Calculated properties

* YHBr2 (P63/mmc), +2.4% biaxial strain in the (0001) plane: B3PW91 theoretical bandgap energy 4.84 eV
* RuTa$_{3}$ (Immm, #71): HSEsol+SOC theoretical bandgap energy 0.00 eV
* In3GaSe4 (R3m): RS-DDH theoretical bandgap energy 1.16 eV
* TiAgZnCd (P4mm), on the lattice of TiAgZnIn: PBEsol theoretical bandgap energy 0.00 eV
* C$_{6}$Ge$_{3}$Si (Cm, #8): PBEsol (remark: doubtful: two programs disagree under PBEsol) theoretical bandgap energy 0.27 eV
* VTiSi (P4/nmm): HSE06 theoretical bandgap energy 0.00 eV
* MgGe2 (R-3m): PBEsol+D3(BJ) theoretical bandgap energy 0.00 eV
* AuCu$_{3}$InSn (P3m1, #156): r²SCAN theoretical bandgap energy 0.00 eV
* Ba$_{2}$LaO$_{6}$Ru (R$\bar{3}$, #148): PBEsol (remark: not the ground state; doubtful: the gap is so narrow that the bands may be crossed or inverted) theoretical bandgap energy 0.14 eV
* CoInSc$_{2}$ (P4/mmm, #123): HSE06 theoretical bandgap energy 0.00 eV
* Ag$_{5}$Sn (C2, #5), biaxially strained by -2% in the (100) plane: LDA theoretical bandgap energy 0.00 eV
* Cu$_{4}$InLa (Cmmm, #65): HSE03 theoretical bandgap energy 0.00 eV
* Ge$_{3}$Si$_{5}$Ti$_{2}$W$_{2}$ (P4mm, #99): r2SCAN+rVV10 theoretical bandgap energy 0.00 eV
* BTaTe (R$\bar{3}$m, #166): HSE06+D3(BJ) theoretical bandgap energy 0.00 eV
* β-N$_{4}$Si$_{3}$ (P6$_{3}$/m, #176), 6 GPa: HSE06 theoretical bandgap energy 5.90 eV; vs experiment: N4Si3 (amorphous) at ambient pressure: band gap = 5.0 eV (stoichiometric)
* AuC$_{2}$Cs (P4/mmm, #123): GW (G0W0@HSE06) theoretical bandgap energy 3.86 eV
* GaIn$_{3}$S$_{4}$ (R3m, #160), lattice parameters set to In$_{3}$GaSe$_{4}$ values: RS-DDH theoretical bandgap energy 1.51 eV
* NbPt$_{3}$ (Pm$\bar{3}$m, #221), +1% biaxial strain in (001), no Poisson relaxation: LDA theoretical bandgap energy 0.00 eV
* AgAlSe2 (P3m1), +1.5% uniaxial strain along [1-100], other dimensions held: PBE0 theoretical bandgap energy 2.53 eV; vs experiment: unstrained AgAlSe2 (I-42d): band gap = 2.7 eV (powder, diffuse reflectance)
* HfO$_{4}$Pb (P$\bar{4}$2$_{1}$m, #113), lattice parameters set to HfSnO$_{4}$ values: r2SCAN0 theoretical bandgap energy 4.27 eV
* fluorite-type Br$_{2}$Sr: PBEsol theoretical bandgap energy 4.13 eV
* AsCuNa$_{2}$S$_{4}$ (I$\bar{4}$2m, #121): r2SCAN+D3(BJ) theoretical bandgap energy 1.14 eV
* Cd$_{6}$MgSeTe$_{6}$ (R3m, #160): HSE06 theoretical bandgap energy 1.57 eV
* Hg$_{3}$SSe$_{2}$ (P3m1, #156), uniaxial strain ∥ [11$\bar{2}$0]: -2.4%, transverse dimensions constant: PBEsol theoretical bandgap energy 0.00 eV
* PtPdPb (C2/m): r2SCAN+SOC theoretical bandgap energy 0.00 eV
* Hf2ZrVN4 (P-6m2), on the lattice of Hf2ZrTiN4: HSE06 theoretical bandgap energy 0.00 eV
* AuI$_{3}$Rb$_{4}$ (Cmmm, #65), 2 GPa: HSE06 theoretical bandgap energy 3.93 eV
* AlGeO$_{3}$ (P$\bar{3}$1m, #162): LDA theoretical bandgap energy 3.82 eV
* RbCs2NbO4 (I-42m): r²SCAN theoretical bandgap energy 3.53 eV
* MgS$_{6}$Sr$_{5}$ (C2/m, #12), uniaxial strain ∥ [010]: +2.4%, transverse dimensions constant: HSE06 theoretical bandgap energy 3.53 eV
* BiGeSe$_{3}$ (R$\bar{3}$, #148), lattice parameters set to SiBiSe$_{3}$ values: HSE12 theoretical bandgap energy 1.16 eV
* AlN$_{2}$Nb$_{4}$Ru (P$\bar{6}$m2, #187): HISS theoretical bandgap energy 0.00 eV